At the PBE+D3 level, BiCuOSe [P4/nmm] shows a bulk modulus B0 of 87 GPa. Experimentally, it has a bulk modulus of 83 GPa (powder, synchrotron XRD in diamond anvil cell).
At the LAK level, rock-salt barium oxide shows a bulk modulus B0 of 74 GPa. Experiment gives it a bulk modulus of 68.5 GPa.
According to revPBE, cubic RbBH4 [F-43m] has a bulk modulus B0 of 9 GPa. Measurements on RbBH4 (Fm-3m) find a bulk modulus of 14.5 GPa.
At the HSE06, Reuss's bound, as under hydrostatic pressure level, triclinic copper tungstate shows a bulk modulus B0 of 60 GPa. In the lab, CuWO4 (P-1) shows a bulk modulus of 139 GPa.
According to rVV10, cubic barium zirconate [Pm-3m] has a bulk modulus B0 of 152 GPa.
At the r2SCAN+D3 level, spessartine (Mn3Al2Si3O12) (remark: D3 may have made this false) shows a bulk modulus B0 of 183 GPa. In experiments on Mn3Al2Si3O12 (Ia-3d), the bulk modulus is 171.8 GPa (spessartine, isothermal, powder XRD compression).
According to r2SCAN, Reuss's bound at 300 K, CaPtO3 [Cmcm] has a bulk modulus B0 of 160 GPa.
According to r2SCAN, Reuss's bound at 300 K, aluminum nitride has a bulk modulus B0 of 204 GPa. Experimentally, it has a bulk modulus of 207.9 GPa (wurtzite).
At the PET-OMat, Reuss's bound at 300 K, on a structure that the potential relaxed and DFT didn't level, B1 cesium fluoride shows a bulk modulus B0 of 17 GPa. Measurements on it find a bulk modulus of 25 GPa.
According to hybrid DFT (HSE06), cubic barium stannate [Pm-3m] has a bulk modulus B0 of 160 GPa. Experiment gives it a bulk modulus of 145.8 GPa (polycrystal, 95% dense, ultrasonic pulse-echo).
According to PBE0, lutetium [P63/mmc] has a bulk modulus B0 of 49 GPa. As measured, it has a bulk modulus of 47.6 GPa (CRC handbook value).
At the rVV10 level, L12 Zr3Al shows a bulk modulus B0 of 101 GPa.
According to HSE06+D3, tetragonal perovskite barium titanate has a bulk modulus B0 of 148 GPa. In the lab, BaTiO3 (P4mm) shows a bulk modulus of 156 GPa.
At the r2SCAN0 level, PrRu4P12 [Im-3] shows a bulk modulus B0 of 192 GPa. Measurements on PrRu4P12 (Im-3) find a bulk modulus of 207 GPa (filled skutterudite).
According to RPBE, hexagonal WC [P-6m2] has a bulk modulus B0 of 374 GPa. Experimentally, it has a bulk modulus of 383 GPa (ceramic, hot-pressed, 2.8 wt% W2C, about 1% porosity).
At the rev-vdW-DF2 level, calcium stannate [Pnma] shows a bulk modulus B0 of 151 GPa. When it is measured, the bulk modulus is 163 GPa.
According to rVV10, 1T-titanium diselenide [P-3m1] has a bulk modulus B0 of 39 GPa.
According to BEEF-vdW, orthorhombic CaZrO3 [Pnma] has a bulk modulus B0 of 146 GPa. Experiment gives it a bulk modulus of 154 GPa.
At the SCAN level, cadmium antimonide [Pbca] shows a bulk modulus B0 of 47 GPa.
At the DFT (r2SCAN) level, NaLiHSiB3O8 [P21/c] shows a bulk modulus B0 of 58 GPa.
According to rVV10, SmAlO3 [Pnma] has a bulk modulus B0 of 180 GPa. As measured, it has a bulk modulus of 198 GPa (orthorhombic perovskite, Brillouin scattering).
At the B3LYP level, hexagonal tantalum diboride shows a bulk modulus B0 of 304 GPa. As measured, it has a bulk modulus of 336.3 GPa (AlB2-type hexagonal, powder, equation of state from high-pressure X-ray diffraction).
At the BLYP level, KF [Fm-3m] shows a bulk modulus B0 of 28 GPa. In the lab, it shows a bulk modulus of 31.8 GPa (cubic, single crystal, 295 K, derived from single-crystal elastic constants).
At the rVV10 level, Cr3Si [Pm-3n] shows a bulk modulus B0 of 247 GPa.
According to PBEsol, Reuss's bound at 300 K, on the crystal relaxed again in that, geikielite (MgTiO3) [R-3] has a bulk modulus B0 of 162 GPa. When it is measured, the bulk modulus is 161 GPa (single crystal, high-pressure single-crystal X-ray diffraction).
At the r2SCAN+rVV10 level, Nb4AlC3 [P63/mmc] shows a bulk modulus B0 of 230 GPa.
According to revPBE, Ni [Fm-3m] has a bulk modulus B0 of 185 GPa. Experiment gives it a bulk modulus of 186 GPa (fcc).
According to PET-OMAD, Reuss's bound at 300 K, on a structure that the potential relaxed and DFT didn't, rock-salt lithium chloride has a bulk modulus B0 of 26 GPa. When LiCl (Fm-3m) is measured, the bulk modulus is 29.8 GPa (rocksalt, 293 K).
According to r2SCANh, rock-salt tantalum carbide has a bulk modulus B0 of 350 GPa. In the lab, it shows a bulk modulus of 330 GPa.
At the PBE0 level, rock-salt thulium monotelluride (4f electrons in the valence) shows a bulk modulus B0 of 38 GPa. Measurements on TmTe (Fm-3m) find a bulk modulus of 46 GPa.
According to RPBE, silver has a bulk modulus B0 of 74 GPa. As measured, Ag (Fm-3m) has a bulk modulus of 100 GPa (fcc).
According to optB88-vdW, GdAl2 [Fd-3m] has a bulk modulus B0 of 75 GPa. Experimentally, it has a bulk modulus of 75.3 GPa.